Simulation summary

Experiment gives unstrained Ni3Te2 (P21/m) a volume of 17.41 Å³/atom (diffraction). According to revPBE, Ni3Te2 (space group P21/m) (-0.5% biaxial strain in the (001) plane) has an atomic volume of 18 Å³ per atom. Experiment gives unstrained CdLi2SiO4 (Pnma) a volume of 11.11 Å³/atom (diffraction). According to PBE, monoclinic CdLi2SiO4 (space group C2/m, no. 12) ((001) biaxial strain, ε = +1.2%) has an atomic volume of 10 Å³ per atom. Experiment gives Ta2O5 (Pmmm) a volume of 12.73 Å³/atom (diffraction). At the LDA level, orthorhombic Ta2O5 (space group Pmmn, no. 59) shows an atomic volume of 14 Å³ per atom. At the r2SCAN level, rhombohedral In4NPAs2 (space group R3m, no. 160) shows an atomic volume of 24 Å³ per atom. Experiment gives unstrained TiBaO3 (Pm-3m) a volume of 13.61 Å³/atom (diffraction). At the rigid-ion Morse (force field) level, cubic perovskite TiBaO3 ((001) biaxial strain, ε = +1%) shows an atomic volume of 13 Å³ per atom. At the PBEsol level, YLuO3 (space group R3c) (+0.75% uniaxial strain along [11-20]) shows an atomic volume of 14 Å³ per atom. At the PBEsol level, orthorhombic BiCuF4 (space group Cmmm, no. 65) (external pressure of 12 GPa) shows an atomic volume of 13 Å³ per atom. According to SevenNet-l3i5+D3(BJ) (machine-learned potential), tetragonal CdAu2GeSe4 (space group I-42m, no. 121) has an atomic volume of 26 Å³ per atom. As measured, unstrained Al2FeO4 (Fd-3m) has a volume of 9.69 Å³/atom (diffraction). At the MACE-MPA-0 (machine-learned potential) level, hercynite (Al2FeO4) (-1% [110] uniaxial strain) shows an atomic volume of 10 Å³ per atom. According to LAK, monoclinic TiHfPbCaO6 (space group Pm, no. 6) (external pressure of 12 GPa) (remark: doubtful: the cells may differ in a second way, such as a distortion that only some of them made, so their differences needn't come from the stated change) has an atomic volume of 12 Å³ per atom. At the PBE level, orthorhombic Li3NaH4 (space group Pmmm, no. 47) ((100) biaxial strain, ε = -0.75%) shows an atomic volume of 9 Å³ per atom. In the lab, HInO2 (Pmn21) shows a volume of 9.80 Å³/atom (diffraction). According to PET-MAD-S 1.6 (machine-learned potential), HInO2 (space group Pmn21) has an atomic volume of 10 Å³ per atom. According to PBEsol, Cd4S3Te (space group P3m1) (-3.6% biaxial strain in the (0001) plane) has an atomic volume of 26 Å³ per atom. According to SevenNet-0 (machine-learned potential), tetragonal Sc2Ba3O5F2 (space group I4/mmm, no. 139) has an atomic volume of 17 Å³ per atom. At the TPSS level, ScInN2 (space group R-3m) shows an atomic volume of 12 Å³ per atom. In experiments on HgCsBr3 (P32) at ambient pressure, the volume is 37.04 Å³/atom (296 K, diffraction). According to PBE, tetragonal HgCsBr3 (space group I4/mcm, no. 140) (external pressure of 0.5 GPa) has an atomic volume of 36 Å³ per atom. Measurements on unstrained CaK2C2O6 (R-3m) find a volume of 13.76 Å³/atom (diffraction). At the LDA level, bütschliite CaK2C2O6 ((10-10) biaxial strain, ε = -3%) shows an atomic volume of 12 Å³ per atom. At the PET-MAD-S 1.6 (machine-learned potential) level, orthorhombic TaZrSi4 (space group F222, no. 22) (+3% [001] uniaxial strain) shows an atomic volume of 16 Å³ per atom. At the PET-OMat-S (machine-learned potential) level, trigonal AlGaN2 (space group P3m1, no. 156) shows an atomic volume of 11 Å³ per atom. According to r2SCAN, hexagonal SnNiLaH2 (space group P6_3/mmc, no. 194) (-3% [0001] uniaxial strain) has an atomic volume of 15 Å³ per atom. According to PBEsol, orthorhombic SnSi4Ge5 (space group Imm2, no. 44) has an atomic volume of 23 Å³ per atom. As measured, ZnSe (F-43m) has a volume of 22.55 Å³/atom (diffraction). According to MS2, zinc-blende ZnSe (space group F-43m) has an atomic volume of 23 Å³ per atom. Experiment gives TaN (P6/mmm) a volume of 11.31 Å³/atom (diffraction). At the PBEsol level, δ-TaN (space group Fm-3m, no. 225) shows an atomic volume of 10 Å³ per atom. Experiment gives unstrained HfO2 (P21/c) a volume of 11.53 Å³/atom (diffraction). At the PBE level, HfO2 (space group P42/nmc) (-3% biaxial strain in the (001) plane) shows an atomic volume of 11 Å³ per atom.